Simulation summary

We ran DFT-PBEsol on YLiCs2I6 in Fm-3m (-1% strain applied along the [110] axis) and found that its ΔE vs. the undeformed cell is 0.310 meV/atom and its uniaxial stress σ (positive in tension) is -0.233 GPa. We ran DFT (LDA) on Heusler NbCo2Al in Fm-3m and found that its magnetic moment is 0.38 μB per atom. As measured, NbCo2Al (Fm-3m) has a saturation moment per atom of 0.3375 μB.